First-principles data

intermetallic TiNi2Sn in Fm-3m, No. 225 by r2SCAN => density of states within about 0.2 eV of the Fermi energy 0.615 states/eV per atom, ⟨v_F⟩ 3.357 10⁵ m/s
lanthanum iridium oxide La6IrO12 in R-3, No. 148, [0001] axis strained by +2.4%, remaining dimensions unchanged by r2SCAN => maximum local spin moment 1.407 μ_B, ΔE vs. the undeformed cell 5.545 meV/atom, σ_uniaxial (tensile > 0) 4.386 GPa
rubidium potassium selenide RbKSe in P4_2/mmc, No. 131 by r2SCAN => conduction-band effective mass 0.34 m0
SrPd2GeP in I4mm, No. 107 by PBEsol+DMFT => largest long-lived d-shell local moment in the paramagnetic state 0.010 μ_B, largest instantaneous d-shell magnetic moment 0.704 μ_B, mass enhancement m*/m 1.016
Rb2LaBiTe2S2 in P2/m, No. 10 by r²SCAN+SOC (remark: doubtful) => conduction-band effective mass 0.34 m0
Ti2CuAg3 in P-6m2 by EAM (force field) => incompressibility 116 GPa
hafnium ruthenium zinc germanide HfRu4Zn2Ge in P4/mmm, No. 123 by r2SCAN => density of states within about 0.2 eV of the Fermi energy 0.904 states/eV per atom
lutetium titanium nitride LuTiN2 in R-3m, No. 166 by PBEsol (remark: without LO-TO splitting) => maximum zone-center phonon frequency (no LO-TO splitting) 609 cm-1
intermetallic NiPd3Ag in C2/c, No. 15 by PBEsol (remark: doubtful: it relaxed to a cell whose proportions differ from the given one's by over 8%) => mixing enthalpy with respect to Immm Pd4Ag and Immm Ni4Ag 25.05 meV/atom, Poisson's ratio (Hill) 0.361, polycrystalline P-wave velocity 4.755 km/s, transverse wave speed c_T in a polycrystalline solid 2.215 km/s, Debye characteristic temperature from elastic data 306.5 K
intermetallic Ir3SnPb2 in R32, No. 155 by PET-OMAD-S (machine-learned potential) => incompressibility 143 GPa
hexagonal WC, +2.4% uniaxial deformation along [0001] by r2SCAN => lowest zone-center optical phonon frequency (negative if imaginary) 514.9 cm-1
MgSiN2 in P3m1, No. 156 by r2SCAN => second-order elastic constant C33 342.0 GPa, second-order elastic constant C44 66.38 GPa, Poisson's ratio (Hill) 0.266, polycrystalline P-wave velocity 9.664 km/s, transverse wave speed c_T in a polycrystalline solid 5.456 km/s, Debye characteristic temperature from elastic data 817.4 K [experimental value: MgSiN2 (Pna21): Poisson's ratio 0.237 (ceramic), longitudinal speed of sound 10.33 km/s (polycrystal), transverse speed of sound 5.99 km/s (polycrystal), Debye temperature 900 K (polycrystal, from elastic constants)]
intermetallic ScZn5 in F-43m, No. 216 by PET-OMat-S (machine-learned potential) => second-order elastic constant C11 53.87 GPa, second-order elastic constant C12 79.85 GPa, second-order elastic constant C44 18.13 GPa
intermetallic Ta3W6NbCo2 in Immm, No. 71 by r2SCAN => average volume per atom 15.8 Å3/atom
gallium aluminum selenide GaAlSe3 in R3c, No. 161 by PET-OMAD-S (machine-learned potential) => average volume per atom 20.8 Å3/atom
kesterite-type Cu2ZnSnS4, [001] axis strained by +3%, remaining dimensions unchanged by WC (remark: doubtful: the gap is so narrow that the bands may be crossed or inverted) => computed smallest direct gap 0.130 eV
Ac2SeSCl2 in P-4m2, No. 115 by r2SCAN => computed band-gap energy 3.84 eV
Zr2CSi in P6_3/mmc, No. 194 by PBEsol+SOC => density of states within about 0.2 eV of the Fermi energy 0.368 states/eV per atom
potassium iridium sulfide KIrS2 in R-3m, No. 166 by optB88-vdW => density of states within about 0.2 eV of the Fermi energy 0.296 states/eV per atom, ⟨v_F⟩ 2.153 10⁵ m/s
B3As2Sb in I-4m2, No. 119, biaxially strained by +1% in the (001) plane by DD-RSH-CAM => computed smallest direct gap 1.441 eV
intermetallic RuAl5 in P2/m, No. 10 by MS2 => density of states within about 0.2 eV of the Fermi energy 0.386 states/eV per atom
intermetallic PdCu2 in C2/m, No. 12 by r²SCAN+D3(BJ) => computed band-gap energy 0.00 eV
CsSnH in Ama2 by DD-r²SCANH => computed smallest direct gap 1.480 eV
barium zinc oxide BaZnO2 in Cmcm, No. 63 by PBEsol => lowest zone-center optical phonon frequency (negative if imaginary) 75.34 cm-1, direction-averaged optical dielectric constant 4.582, static refractive index n(0) averaged over directions 2.141
intermetallic Y2VIr3 in R-3m, No. 166 by PBEsol => density of states within about 0.2 eV of the Fermi energy 0.599 states/eV per atom, arithmetic mean of the Voigt and Reuss shear moduli 77.54 GPa, Hill-averaged Young's modulus 205.0 GPa, second-order elastic constant C11 334.4 GPa, second-order elastic constant C12 114.0 GPa, second-order elastic constant C13 125.7 GPa
PtSBr2 in P2_1/m, No. 11, (100) in-plane biaxial strain of +2%, no out-of-plane cell relaxation by r²SCAN+rVV10 => mean NN distance 2.341 Å, shortest bond length from Pt to its first coordination sphere 2.308 Å, maximum first-shell bond length around platinum 2.503 Å
Ag2ZnGeTe4 in I-42m, No. 121 by vdW-DF2 => average volume per atom 34.9 Å3/atom
lithium rhodium fluoride LiRhF6 in R-3, No. 148 by r2SCAN => lowest zone-center optical phonon frequency (negative if imaginary) -836.1 cm-1
intermetallic PrAuPb in P6_3mc, No. 186 by PET-OMat-S (machine-learned potential) => E_form -0.67 eV/atom
In3AlP2N2 in Pmm2, No. 25 by r2SCAN => mass per unit volume 5.134 g/cc, mean NN distance 2.249 Å, unit-cell parameter a 3.730 Å, b lattice parameter 3.843 Å, c-axis lattice parameter 10.41 Å, mean distance between the nitrogen site and the 4 closest atoms 2.170 Å
Ge2Si in P-3m1, -1.5% biaxial strain in the (0001) plane by r2SCAN => ε_⊥ (normal to the (0001) plane) 0.548 %
Na3AgCl3Br in Pm-3m, No. 221 by r²SCAN-L => computed band-gap energy 2.19 eV